First-principles data

* cubic Sc$_3$ZnS (Pm$\bar{3}$m): LDA volume 20.6 Å³ per atom
* monoclinic In$_2$SnI$_4$ (C2/m), at 0.5 GPa: PET-OMAD-S (machine-learned potential) volume 35.8 Å³ per atom
* Ga3AsSb2 (P3m1), at 6 GPa: GAM volume 26.3 Å³ per atom
* chalcopyrite zinc germanium nitride, +0.5% biaxial strain in the (001) plane: N12 volume 11.3 Å³ per atom; vs measured: unstrained ZnGeN2 (Pna21): volume = 11.40 Å³/atom (diffraction)
* SiHF3 (Cmc21), at 6 GPa: rVV10 volume 10.6 Å³ per atom
* L21 TaFe$_2$Al, +0.8% biaxial strain in the (110) plane: r2SCAN volume 12.8 Å³ per atom
* orthorhombic MgGePAs (I2$_1$2$_1$2$_1$): PET-MAD-S 1.6+D3(BJ) (machine-learned potential) volume 23.1 Å³ per atom
* monoclinic ZrIr$_2$SSe$_5$ (Cm), at 3 GPa: rVV10 volume 20.8 Å³ per atom
* tetragonal TiNbWAl (I4/mmm): optB88-vdW volume 16.7 Å³ per atom
* BaSr2GaO (P4/mmm): optB86b-vdW volume 28.0 Å³ per atom
* rhombohedral NaBi$_2$TaO$_6$ (R3): r2SCAN volume 14.3 Å³ per atom
* tetragonal LaRu$_2$Si$_2$N (I4/mmm), -1.5% uniaxial strain along [110]: r2SCAN volume 15.9 Å³ per atom
* tetragonal Zr$_4$TiNb$_3$Ge$_4$ (I$\bar{4}$2m): r2SCAN volume 18.5 Å³ per atom
* LaMg2Ag4 (I4/mmm): HSE12s volume 21.4 Å³ per atom
* hexagonal MnGa$_2$Sn$_6$ (P$\bar{6}$2m): MACE-MPA-0 (machine-learned potential) (remark: not the ground state) volume 23.9 Å³ per atom
* monoclinic Ba$_2$SrPbSe$_4$ (P2/m), +2.25% biaxial strain in the (001) plane: PET-OMat-S (machine-learned potential) volume 34.7 Å³ per atom
* B2NP (Pmn21), at 6 GPa: PBEsol+D3(BJ) volume 8.3 Å³ per atom
* monoclinic Ra$_2$AsPH$_2$ (Pm): r2SCAN volume 28.0 Å³ per atom
* orthorhombic ordered AlP$_{0.75}$Sb$_{0.25}$ (Pmm2): HSE06 volume 22.4 Å³ per atom
* tetragonal TiMo$_2$Pt$_2$Al$_3$ (P4mm): HSE06 volume 15.1 Å³ per atom
* triclinic Au$_2$S$_2$IBr (P1): rVV10 volume 27.3 Å³ per atom
* Ti2In (P63/mmc): LDA volume 17.2 Å³ per atom
* InGaAl2Sb2As2 (Cm): HSE06 volume 22.0 Å³ per atom
* Ta5Fe (P4/mmm): HSE06 volume 17.1 Å³ per atom
* Ta4Pd5Pt (Cmmm): r2SCAN+SOC volume 15.9 Å³ per atom
* CuZn2AlS4 (I-4): r2SCAN volume 18.9 Å³ per atom
* trigonal RbSnAs (P3m1): PET-OMat-S+D3(BJ) (machine-learned potential) volume 33.3 Å³ per atom
* HgTe (F-43m), at 2 GPa: TM volume 33.3 Å³ per atom; vs measured: HgTe (F-43m) at ambient pressure: volume = 34.01 Å³/atom (diffraction)
* Ta2Hf2GeSi (P4mm): HSE06 volume 17.7 Å³ per atom
* SrMgHfPt2 (I-4m2): BEEF-vdW volume 23.2 Å³ per atom
* LaPt5 (P6/mmm): WC volume 18.4 Å³ per atom; vs measured: volume = 18.42 Å³/atom (diffraction)
* Y2CF2 (P-3m1): r2SCAN volume 14.7 Å³ per atom